| compound | symmetry | theory | remark | result | lab value |
|---|---|---|---|---|---|
| SnCdTl2Se4 | I-42m | vdW-DF-cx | - | theoretical band gap 0.48 eV | band gap = 1.39 eV (optical) |
| inverse spinel In2MgS4 | Imma | PBE | in the model cell's axes, which needn't be the real crystal's | elastic constant C11 114 GPa; elastic constant C12 32.3 GPa; elastic constant C13 56.0 GPa; elastic constant C33 85.2 GPa; elastic constant C44 37.1 GPa; elastic constant C66 14.5 GPa | - |